DFT results

When CdZnS2 (space group P6_3mc) is calculated with WC, the theoretical lowest direct bandgap is 1.254 eV.
When GaAl2AsSb2 (space group P3m1) is calculated with MS2, the theoretical lowest direct bandgap is 0.549 eV.
We ran PBE0@PBE on MgZnO2 (space group R-3m) (-3% biaxial strain in the (0001) plane) and found that its theoretical lowest direct bandgap is 5.780 eV. Experiment gives MgZnO2 (alloy, P63mc) a band gap of 4.5 eV (film).
We ran PBE0@PBE on gallia (space group R-3) (+2.4% uniaxial strain along [0001]) and found that its theoretical lowest direct bandgap is 5.237 eV. When unstrained Ga2O3 (β, monoclinic, C2/m) is measured, the smallest direct gap is 4.76 eV.
When KLiSe (space group P4/nmm) is calculated with HSE06 hybrid DFT, the theoretical lowest direct bandgap is 3.659 eV.
We ran AM05 on lanthanum lutetium oxide (space group P3m1) (+1.6% uniaxial strain along [0001], other dimensions held) and found that its theoretical lowest direct bandgap is 4.516 eV. In the lab, LaLuO3 (Pnma) shows an optical gap of 5.6 eV (at an unstated temperature, on a single crystal).
We ran HSE06@PBE on a 2D form of Hf3S5Te and found that its theoretical lowest direct bandgap is 0.956 eV.
We ran DFT (PBE) on ZrPtSi (space group F-43m) and found that its theoretical lowest direct bandgap is 1.852 eV.